DFT results

As measured, BaCo2(AsO4)2 (R-3) has an ordered moment of 2.9 μB (single crystal, for Co, 4.2 K, helimagnetic, moments in (001) plane, neutron diffraction). We ran r2SCAN on BCAO [R-3] (remark: the magnetic order is undecided) and found that its maximum atomic magnetic moment μ_max is 2.58 μ_B, its μ_0M is 0.41 T and its energetic preference for ferromagnetism over the lowest-lying alternative ordering is -1 meV per magnetic atom. Experiment gives Ba3Mn2O8 (R-3m) a density of 5.25 g/cm³. We ran r2SCAN+U on Ba3Mn2O8 [R-3m] and found that its density ρ is 5.33 g/cm^3 and its energy above the convex hull of competing phases is 0 meV per atom. When UCuP2 [I4/mmm] is calculated with r2SCAN, the average volume per atom is 17.0 A^3/atom. When Ti4AlSb2 [I4/mcm] is calculated with r2SCAN, the computed band gap E_g is 0.00 eV. We ran diffusion Monte Carlo on cohesion (with LDA's fixed nodes, against r2SCAN+rVV10) on Al2CS [I-42d] and found that its DMC correction to the cohesive energy is -0.15 eV per atom. We ran r2SCAN on LiFeF3 [Cmc21] and found that its ΔH_f is -2.67 eV per atom. We ran r2SCAN on a (11-26)-oriented surface of akimotoite (magnesium metasilicate) [R-3] and found that its specific surface energy is 1.34 J m-2. We ran r2SCAN on the (101) SrAg9Al2 surface [I41/amd] and found that its specific surface energy is 0.94 J m-2. In the lab, CaMg2As2 (P-3m1) shows a volume of 23.26 Å³/atom (diffraction). When CaMg2As2 [P-3m1] is calculated with r2SCAN, the average volume per atom is 23.3 A^3/atom. When Cu4O3 [I41/amd] is calculated with r2SCAN, the critical strain at the ideal tensile strength is 25 % and the ideal strength under tension parallel to c is 37.1 GPa. When the (001) GdBi3Fe4O12 surface [Pm] is calculated with r2SCAN+U, the specific surface energy is 0.91 J m-2. When the (101) surface of Hg3ZnTe4 [I-42m] is calculated with r2SCAN, the specific surface energy is 0.24 J m-2. When the (120) dicobalt carbide surface [Pnnm] is calculated with r2SCAN, the work function is 4.88 eV. We ran r2SCAN on Th2AsON [P3m1] and found that its ΔH_f is -2.54 eV per atom. We ran r2SCAN on the (0001) ZrAl4C4 surface [P-3m1] and found that its specific surface energy is 1.20 J m-2. When CaTi(BO3)2 [R-3] is calculated with r2SCAN, the density ρ is 3.27 g/cm^3, the energy above the convex hull of competing phases is 4 meV per atom and the cohesive energy of the solid is 6.64 eV per atom. When BaCo2Al9 [P6/mmm] is calculated with r2SCAN+DMFT at 600 K with a fixed double counting, the magnetic-ion contribution to the states at the poorer edge of the DMFT gap (0 if there is no gap or a wide band sets it) is 0.00 %. Experimentally, Ba2SiO4 (Pnma) has a formation enthalpy of -2287.8 kJ/mol, or -3.3874 eV/atom (298 K). We ran the RPA on formation and cohesion (on r2SCAN's orbitals) on orthorhombic Ba2SiO4 [Pnma] and found that its formation energy in the random phase approximation is -3.30 eV per atom and its cohesive energy in the random-phase approximation is 5.86 eV per atom. When the (103) MnRu2Al3 surface [P4/mmm] is calculated with r2SCAN, the work function is 4.68 eV. In the lab, Fe4N (Pm-3m) shows a formation enthalpy of -2.5 kcal/mol, or -0.0217 eV/atom (298 K). We ran r2SCAN on gamma′-tetrairon nitride and found that its ΔH_f is -0.06 eV per atom. In experiments on SrZrO3 (Pnma), the density is 5.48 g/cm³. When orthorhombic perovskite strontium zirconate [Pnma] is calculated with r2SCAN, the density ρ is 5.42 g/cm^3, the energy above the convex hull of competing phases is -38 meV per atom and the cohesive energy of the solid is 6.78 eV per atom. We ran r2SCAN on the (10-10) surface of Co2Ga3 [P-3m1] and found that its specific surface energy is 1.43 J m-2. We ran r2SCAN on the (112) NbMoAl6 surface [P4/mmm] and found that its specific surface energy is 1.51 J m-2. When Cu2MoO4 [Fddd] is calculated with r2SCAN+U+rVV10, the average volume per atom is 15.9 A^3/atom.